{"formula": "WPt5", "sg": "P2/m", "xc": "r2SCAN-L", "computed E_gap [eV]": 0.0}
{"formula": "MnGa4", "sg": "Im-3m", "case": "at 4 GPa", "experiment": "MnGa4 (Im-3m) at ambient pressure: band gap = 0 eV (a metal, no gap)", "xc": "HSE06", "computed E_gap [eV]": 0.0}
{"formula": "ordered Ta0.75Nb0.25As0.25Sb0.75", "sg": "Cm", "xc": "HSE06", "computed E_gap [eV]": 0.0}
{"formula": "Li3MoS3F3", "sg": "R3", "xc": "optB88-vdW", "computed E_gap [eV]": 0.4}
{"formula": "ordered Cs2AgP0.5As0.5", "sg": "Amm2", "xc": "rev-vdW-DF2", "computed E_gap [eV]": 1.0}
{"formula": "ScAl4Sb5", "sg": "I-4", "xc": "B1WC", "computed E_gap [eV]": 2.0}
{"formula": "ZrNbVN3", "sg": "P6_322", "xc": "PBEsol+SOC", "computed E_gap [eV]": 0.0}
{"formula": "CaLaPdGa", "sg": "F-43m", "xc": "HSE06", "computed E_gap [eV]": 0.0}
{"formula": "Cl", "sg": "P2_1/c", "xc": "rVV10", "computed E_gap [eV]": 1.9}
{"formula": "MgSc3Pt2", "sg": "P4/mmm", "xc": "HSE06", "computed E_gap [eV]": 0.0}
{"formula": "CuIn3Sb2Te2", "sg": "P-4m2", "case": "uniaxial strain ∥ [100]: -3%, transverse dimensions constant", "xc": "HSE06", "computed E_gap [eV]": 0.5}
{"formula": "TiV3", "sg": "Fm-3m", "xc": "OFR2", "computed E_gap [eV]": 0.0}
{"formula": "CuAgB2S2Se2", "sg": "C2", "xc": "HSE06", "computed E_gap [eV]": 2.6}
{"formula": "Sn2PbS2I2", "sg": "C2/m", "xc": "HISS", "computed E_gap [eV]": 2.1}
{"formula": "ZnCl2", "sg": "P4_2/nmc", "xc": "PBEsol+D3(BJ)", "computed E_gap [eV]": 4.1}
{"formula": "Sb2OSe2", "sg": "C2/m", "xc": "r2SCAN+D3(BJ)", "computed E_gap [eV]": 1.1}
{"formula": "ordered Sn0.125Ge0.25Si0.625", "sg": "Pmm2", "case": "biaxial ε∥ = -3.6%, (100) plane", "xc": "r2SCAN", "computed E_gap [eV]": 0.0}
{"formula": "Ta3Cr", "sg": "P4/mmm", "case": "+2% biaxial strain parallel to (100), zero out-of-plane strain", "xc": "MS1", "computed E_gap [eV]": 0.0}
{"formula": "Ca2SbI", "sg": "R-3m", "case": "keeping the Pb2SbI lattice", "xc": "PBEsol", "computed E_gap [eV]": 1.1}
{"formula": "BeSe", "sg": "P4/nmm", "experiment": "BeSe (F-43m): band gap = 4.2 eV", "xc": "PBEsol+D3(BJ)", "computed E_gap [eV]": 4.1}
{"formula": "LiBSnO4", "sg": "I-4", "xc": "PBEsol", "computed E_gap [eV]": 2.8}
{"formula": "SnSiC3", "sg": "R-3m", "xc": "optB88-vdW", "computed E_gap [eV]": 0.0}
{"formula": "ordered KAuSe1.5S0.5", "sg": "Amm2", "xc": "r2SCAN", "computed E_gap [eV]": 1.1}
{"formula": "MgV2S6", "sg": "C2/m", "case": "+3% biaxial strain parallel to (001), zero out-of-plane strain", "xc": "HSE06", "computed E_gap [eV]": 1.5}
{"formula": "In4NSb3", "sg": "P3m1", "xc": "HSEsol", "computed E_gap [eV]": 0.0}
{"formula": "powellite (CaMoO4)", "experiment": "band gap = 3.87 eV (powder, optical band gap)", "xc": "LDA", "computed E_gap [eV]": 3.4}
{"formula": "H", "sg": "Pa-3", "case": "at 2 GPa", "experiment": "H2 (solid, P63/mmc) at ambient pressure: band gap = 15.0 eV (solid molecular hydrogen)", "xc": "RS-DDH", "computed E_gap [eV]": 13.3}
{"formula": "Li3CuCl4", "sg": "I-42m", "xc": "PBEsol", "computed E_gap [eV]": 2.8}
{"formula": "L12 TiAl3", "sg": "Pm-3m", "experiment": "TiAl3 (phase not stated): band gap = 0 eV (metallic, no gap)", "xc": "HISS+SOC", "computed E_gap [eV]": 0.0}
{"formula": "MgLuCu3Ag", "sg": "R3m", "xc": "HSE12s", "computed E_gap [eV]": 0.0}
{"formula": "fergusonite LuTaO4", "sg": "C2/c", "xc": "HSE06", "computed E_gap [eV]": 5.7}
{"formula": "zincblende MgTe", "case": "under uniaxial strain of +1.2% in the [110] direction", "experiment": "unstrained MgTe (F-43m): band gap = 3.6 eV", "xc": "HSE06", "computed E_gap [eV]": 3.2}